DFT results

| Crystal | Symmetry | System | Method | Result | measured |
|---|---|---|---|---|---|
| Cl6 Ga1 Lu1 | C2 | fixed InGaCl6 cell | DD-r2SCANH | theoretical Eg 6.67 eV | - |
| Hf1 N1 O2 Sc1 | I2_12_12_1 | - | mBEEF | electron effective mass m* 0.68 m0 | - |
| Mg4 Se5 Zn1 | R3m | - | GGA-PBEsol | elastic constant C13 34.29 GPa; elastic constant C33 85.16 GPa; elastic constant C44 13.68 GPa; polycrystalline Poisson's ratio ν (Hill average) 0.352; polycrystalline longitudinal sound velocity 4.468 km/s; polycrystalline transverse sound velocity 2.136 km/s | - |
| C3 Nb2 V2 | C2/m | - | r²SCAN | enthalpy of formation -0.71 eV per atom | - |
| Ir1 O12 Y6 | R-3 | ε_[0001] = +4.5%, uniaxial | GGA-PBEsol | magnetic moment per atom 0.16 μB per atom | - |
| Ag1 Al1 Se2 | P-4m2 | - | r²SCAN | volume per atom 24.5 Å3/atom | Ag1 Al1 Se2 (I-42d): volume 23.83 Å³/atom (diffraction) |
| P4 Sn3 | P-43m | - | LDA | volume per atom 23.9 Å3/atom | - |
| C4H6N4O3S2 | P-1 | - | HSE06+D3(BJ) | electron effective mass m* 2.72 m0 | - |
| Al2 As1 B1 P2 | P3m1 | - | r²SCAN | electron effective mass m* 0.17 m0 | - |
| S2 Se2 Ti1 Zr1 | P-3m1 | - | rev-vdW-DF2 | volume per atom 22.0 Å3/atom | - |
| Ca4 Ni1 Se6 | R-3c | - | SCAN+rVV10 | enthalpy of formation -1.58 eV per atom | - |
| LuNiC2 | P4/nmm | - | PET-OMat-S (machine-learned potential) | B0 174 GPa | - |
| LaH2Br | R-3m | - | vdW-DF2 | minimum optical phonon frequency ω_min at the Γ point (imaginary modes negative) 52.00 cm-1 | - |
| Br1 F3 Rb4 | Pmmm | fixed Cs4F3Br cell | LDA | theoretical smallest direct gap 3.688 eV | - |
| C1 Ge1 Si1 | I-4m2 | (001) plane strained biaxially by +3% | vdW-DF-C09 | DOS near EF (about ±0.2 eV) 0.067 states/eV per atom | - |
| Ca1 Pb2 Te3 | C2/c | - | HSE | enthalpy of formation -0.92 eV per atom | - |